Calculated properties

[DFT (PBEsol)] CuAu-ordered GaAlN₂: volume = 10.9 Å3/atom
[DFT (PBEsol)] cesium lead tin chloride Cs₂PbSnCl₆ [P4/m, #83]: volume = 33.7 Å3/atom
[DFT (PBEsol)] calcium zinc oxide CaZnO₂ [R3̄m, #166]: volume = 11.5 Å3/atom
[PET-OMAD-S (machine-learned potential)] sodium lithium calcium nitride NaLiCa₆N₂ [P6̄m2, #187]: volume = 28.1 Å3/atom
[DFT-LDA] yttrium scandium aluminum nitride YSc₂AlN₄ [C2/m, #12]: volume = 11.1 Å3/atom
[PET-OMat-S (machine-learned potential)] zirconium titanium silicide ZrTiSi₂ [Pmn2₁, #31]: volume = 16.4 Å3/atom
[DFT (PBE)] barium titanium tin oxide Ba₄TiSn₃O₁₂ [Im3̄m, #229]: volume = 14.3 Å3/atom
[r²SCAN+D3(BJ)] Hf4Zr3TiS16 [P-3m1]: volume = 22.1 Å3/atom
[MEAM (force field)] bcc W: volume = 15.8 Å3/atom [experiment: volume = 15.85 Å³/atom (298 K, diffraction)]
[r2SCAN meta-GGA] magnesium telluride MgTe [Fm3̄m, #225]: volume = 26.3 Å3/atom [experiment: MgTe (P63mc): volume = 32.42 Å³/atom (diffraction)]
[MACE-MPA-0 (machine-learned potential)] gallium aluminum indium oxide GaAlIn₂O₆ [Cm, #8]: volume = 12.0 Å3/atom
[DFT (PBEsol)] iron nickel silicide FeNiSi₂ [Pmn2₁, #31]: volume = 11.5 Å3/atom
[DFT (PBEsol)] magnesium zinc silicide Mg₂ZnSi₂ [P2/c, #13]: volume = 18.6 Å3/atom
[r²SCAN+rVV10] copper tin oxide CuSn₃O₄ [Pmm2, #25]: volume = 16.8 Å3/atom
[BLYP] Hf2ZrTiO8 [I-4]: volume = 11.6 Å3/atom
[PET-OMat-S (machine-learned potential)] iron boride Fe₂B [I4/mcm, #140]: volume = 9.0 Å3/atom [experiment: volume = 9.24 Å³/atom (diffraction)]
[DFT (PBE)] L10-ordered GaMn: volume = 13.5 Å3/atom
[SevenNet-l3i5+D3(BJ) (machine-learned potential)] thortveitite-type In₂Ge₂O₇ [C2/m, #12]: volume = 13.3 Å3/atom [experiment: volume = 12.73 Å³/atom (300 K, diffraction)]
[DFT-LDA] rutile HfO₂ [P4₂/mnm, #136]: volume = 12.1 Å3/atom [experiment: HfO2 (P21/c): volume = 11.53 Å³/atom (diffraction)]
[MACE-MPA-0 (machine-learned potential)] MgSiO₃ [C2/m, #12]: volume = 9.4 Å3/atom [experiment: MgSiO3 (Pbca): volume = 10.42 Å³/atom (diffraction)]
[DFT (PBEsol)] Sc2YN3 [P-3m1]: volume = 12.2 Å3/atom
[MACE-MPA-0 (machine-learned potential)] AlScGa₄In₂O₁₂ [P1, #1]: volume = 11.9 Å3/atom
[r2SCAN meta-GGA] Si₃GeC₄ [P4̄3m, #215]: volume = 10.7 Å3/atom
[DFT (PBEsol)] potassium aluminum fluoride K₂AlF₅ [P4/mmm, #123]: volume = 16.1 Å3/atom [experiment: volume = 16.45 Å³/atom (diffraction)]